First-principles data

CrRh (P4/mmm) was studied in HSE12, where its lowest zone-center optical phonon frequency (negative if imaginary) equals 165.5 cm⁻¹.
8H-CSi (P6_3mc) (+3% uniaxial strain along [1-100]) was studied in Tersoff (force field), where its average volume per atom equals 10.6 Å3/atom. Measurements on unstrained CSi (8-layer polytype, P63mc) find a volume of 10.34 Å³/atom (diffraction).